[PET-OMat-S (machine-learned potential)] Rb3Ag3As2 in No. 166: bulk modulus = 19 GPa
[PET-OMAD-S (machine-learned potential)] Sc6PtS2 in No. 189: bulk modulus = 84 GPa
[PET-MAD-S 1.6+D3(BJ) (machine-learned potential)] Na2MgSiS4 in No. 121, with the lattice vectors of Na2MgGeS4: bulk modulus = 34 GPa
[PBEsol] Ba2Zr2N5 in No. 123: bulk modulus = 110 GPa
[EAM (force field)] Co4Pd3 in No. 139: bulk modulus = 186 GPa
[SevenNet-l3i5 (machine-learned potential)] Zr2NbWN4 in No. 12: bulk modulus = 266 GPa
[MACE-MPA-0 (machine-learned potential)] PbHg3S4 in No. 215: bulk modulus = 39 GPa
[PBEsol] Pb5S4Se in I4/m: bulk modulus = 59 GPa
[HSE06] SrWO4 in No. 141: bulk modulus = 64 GPa; vs observed: SrWO4 (scheelite, I41/a): bulk modulus 63 GPa (powder, ADXRD in diamond-anvil cell)
[HSE06] TaNb2W4Ru in R-3m: bulk modulus = 275 GPa
[PET-MAD-S 1.6 (machine-learned potential)] PdSi in No. 221, at 3 GPa: bulk modulus = 176 GPa
[optPBE-vdW] CO2 in No. 136: bulk modulus = 10 GPa; vs observed: CO2 (Pa-3): bulk modulus 6.35 GPa (150 K, adiabatic)
[PBEsol] BaTiH4 in No. 166: bulk modulus = 61 GPa
[PBEsol] TaIrGe in No. 111: bulk modulus = 198 GPa
[MACE-MPA-0 (machine-learned potential)] Cu4In3Sn3Sb2 in No. 160: bulk modulus = 58 GPa
[PET-OMAD-S (machine-learned potential)] Ga7N2P3As2 in R3m: bulk modulus = 86 GPa
[PBEsol] SrSiOSe2 in No. 19: bulk modulus = 25 GPa
[SevenNet-0 (machine-learned potential)] Mn2IrCo2CuAl2 in No. 23: bulk modulus = 151 GPa
[HSE03] NbSb in No. 198: bulk modulus = 151 GPa
[PBEsol] Ta3PdAu2Zn6 in No. 65: bulk modulus = 162 GPa
[PBEsol] Ca2CoPO6 in No. 225: bulk modulus = 190 GPa
[r2SCAN] V2AuAl in No. 139: bulk modulus = 183 GPa
[HSE12s] MnCuCoAl in No. 216: bulk modulus = 95 GPa
[MACE-MPA-0 (machine-learned potential)] LaPd6Sb in No. 123: bulk modulus = 130 GPa
[EAM (force field)] Ag4CuAl3 in No. 10: bulk modulus = 110 GPa
[PBEsol] ZnZrF6 in R-3m, on the lattice of CdZrF6: bulk modulus = 38 GPa
[r2SCAN] NaPuCO5 in No. 194: bulk modulus = 49 GPa
[r2SCAN] MgPd3 in No. 194: bulk modulus = 141 GPa
[MACE-MPA-0 (machine-learned potential)] Sc6Bi2P in P-62m: bulk modulus = 68 GPa
[PBEsol] ZrTiSi in No. 139: bulk modulus = 141 GPa
[r2SCAN] In4B2Sb3As3 in P-4m2: bulk modulus = 61 GPa
[PET-OMat-S (machine-learned potential)] Mg5Sn3 in P4/mmm, on the lattice of Cd5Sn3: bulk modulus = 38 GPa